Calculated properties

- Ag₂Se₄Zn [I4₁/a], on the lattice of Ag2CdSe4: HSE12 computed band gap 0.00 eV
- barium fluorosilicate [R3̄m], +1% uniaxial strain along [0001]: DFT-HSE06 (remark: without LO-TO splitting) top optical phonon 718 cm⁻¹
- CoTa₂ [I4/mcm]: DFT-HSE06 (remark: doubtful: the average over energy may be far from the value at the Fermi level itself, and can even change the other way) density of states within about 0.2 eV of the Fermi level 0.653 states/eV per atom
- GaPdY₂ [P4/mmm]: DFT-PBEsol elastic constant C13 68.92 GPa, elastic constant C33 103.1 GPa, elastic constant C44 39.28 GPa, Drude plasma energy (mean over directions) 3.736 eV, Drude plasma energy (in the basal plane) 3.779 eV, Drude plasma energy (along c) 3.649 eV
- Ca₂N₂Ni [C2/m]: optB88-vdW density of states within about 0.2 eV of the Fermi level 0.386 states/eV per atom
- ZrTi2N3 [P4/nmm]: DFT-r2SCAN density of states within about 0.4 eV of the Fermi level 0.391 states/eV per atom
- scheelite-type calcium molybdate, +3% uniaxial strain along [110], other dimensions held: DFT-PBEsol computed band gap 3.36 eV [measured: unstrained CaMoO4 (tetragonal scheelite, I41/a): band gap = 4.5 eV (single crystal, optical absorption)]
- CuInS₄Si [I4̄]: MACE-MPA-0 (machine-learned potential) shear modulus (Hill average) 20.36 GPa, Young's modulus (Hill average) 52.54 GPa, elastic constant C11 63.65 GPa, elastic constant C12 23.65 GPa, elastic constant C13 36.59 GPa, elastic constant C33 55.50 GPa
- CuInAl3GaO8 [R3m]: PET-MAD-S 1.6 (machine-learned potential) (remark: without LO-TO splitting) top optical phonon 766 cm⁻¹
- YScSn [P4/nmm]: DFT-PBEsol resistivity at 300 K 69.1 μΩ cm
- AgBrCl₃In [P1]: SevenNet-0+D3(BJ) (machine-learned potential) lowest optical phonon at the zone centre (negative if imaginary) 30.36 cm⁻¹
- cubic cesium germanium tribromide: DFT-r2SCAN computed band gap 0.71 eV